With PET-OMat-S (machine-learned potential), we obtain for monoclinic GeSi2N4 (Pm, No. 6) (at 10 GPa) a V/N of 10.8 A^3/atom. Calculations on hexagonal barium copper selenide Ba2CuSe3 (P-6, No. 174) with SevenNet-l3i5 (machine-learned potential) yield a bulk modulus B of 26 GPa. Calculations on orthorhombic ordered PbZr0.5Ti0.5O3 (Pmm2, No. 25) (ε_biax = +1.5% in the (010) plane) with DFT (PBEsol) yield a strain-induced change in total energy of 3.468 meV per atom and an average in-plane stress (tensile positive) of 2.624 GPa. With DFT (PBE), we obtain for trigonal Hg2SnSe2Te (P3m1, No. 156) (at 1.5 GPa) a V/N of 26.1 A^3/atom. Calculations on orthorhombic AuCuSn2 intermetallic (Imm2, No. 44) with DFT-LDA yield a lattice parameter a of 4.224 Å, a b-axis length of 10.38 Å, a lattice parameter c of 7.242 Å, a D_calc of 10.42 g/cm^3 and a mean nearest-neighbour distance of 2.610 Å. Calculations on orthorhombic RuNiAl2 intermetallic (Pmn21, No. 31) with r2SCAN+rVV10 yield a theoretical energy gap of 0.00 eV. Calculations on rhombohedral AgAlS2 (silver aluminum disulfide) (R3m, No. 160) with DFT (PBEsol) yield a formation enthalpy of -0.72 eV atom⁻¹. With PET-OMAD-S (machine-learned potential), we obtain for orthorhombic strontium zinc sulfide Sr2ZnS3 (Pnma, No. 62) (ε_biax = -2.4% in the (001) plane) a strain-induced change in total energy of 8.963 meV per atom and an average in-plane stress (tensile positive) of -2.724 GPa. With r2SCAN meta-GGA, we obtain for tetragonal lithium zinc hydride LiZnH2 (P4/mmm, No. 123) a V/N of 9.0 A^3/atom. Calculations on Ni2InSb (Pmma) (+1% uniaxial strain along [001]) with PET-OMat-S (machine-learned potential) yield a strain-induced change in total energy of 0.372 meV per atom and a uniaxial stress σ (positive in tension) of 0.701 GPa. With PBE+D3(BJ), we obtain for rhombohedral LiAsO2 (lithium metaarsenite) (R-3m, No. 166) a CBM effective mass of 0.39 m_e. With DFT (PBE), we obtain for cubic PbTiO3 (lead titanium oxide) (Pm-3m, No. 221) (at 20 GPa) (remark: without LO-TO splitting) a highest phonon wavenumber at q = 0 (without LO–TO splitting) of 566 cm⁻¹. When PbTiO3 (tetragonal, P4mm) at ambient pressure is measured, the highest zone-centre phonon is 794 cm⁻¹ (single crystal, A1(LO3) mode, Raman). With HSE06 hybrid DFT, we obtain for CaZrO3 (Pm-3m) (on the lattice of CaTiO3) a theoretical energy gap of 5.24 eV. With DFT (PBE), we obtain for rhombohedral ordered In0.5Al0.5Sb (R3m, No. 160) a V/N of 33.1 A^3/atom. Calculations on a 2D form of ordered ZrSe1.5S1.5 with r2SCANh yield a theoretical minimum direct band gap of 1.492 eV. With PBE0, we obtain for 1T-HfS2 (P-3m1) (+1.5% biaxial strain in the (0001) plane) a theoretical minimum direct band gap of 3.360 eV. With SevenNet-l3i5 (machine-learned potential), we obtain for KLaZr2O6 (Pmm2) (remark: without LO-TO splitting) a highest phonon wavenumber at q = 0 (without LO–TO splitting) of 720 cm⁻¹. Calculations on trigonal ordered Cd0.5Hg0.5S0.75Te0.25 (P3m1, No. 156) with Stillinger-Weber (force field) (remark: without LO-TO splitting) yield a highest phonon wavenumber at q = 0 (without LO–TO splitting) of 357 cm⁻¹. Calculations on tetragonal hafnium cadmium phosphide Hf2CdP2 (P4mm, No. 99) (at 10 GPa) with PET-OMat-S (machine-learned potential) yield a V/N of 21.5 A^3/atom. Calculations on BaSr2Sn3O9 (P-3m1) with rigid-ion Morse (force field) yield a bulk modulus B of 155 GPa. With PBE+D3(BJ), we obtain for monoclinic caustic soda a V/N of 10.2 A^3/atom. In experiments on NaOH (P21/m), the volume is 10.98 Å³/atom (diffraction). With DFT-LDA, we obtain for rhombohedral lead tin magnesium sulfide Pb2SnMg2S5 (R3m, No. 160) a theoretical energy gap of 0.27 eV. Calculations on rhombohedral tantalum niobium carbide Ta4Nb3C7 (R3m, No. 160) (ε_biax = +1% in the (0001) plane) with PET-OMat-S (machine-learned potential) yield a V/N of 11.4 A^3/atom. Calculations on wurtzite AlSb (P63mc) (+1.5% biaxial strain in the (0001) plane, other dimensions held) with GW (G0W0 from LDA) yield a theoretical minimum direct band gap of 1.154 eV. Measurements on unstrained AlSb (F-43m) find a smallest direct gap of 2.21 eV (298 K).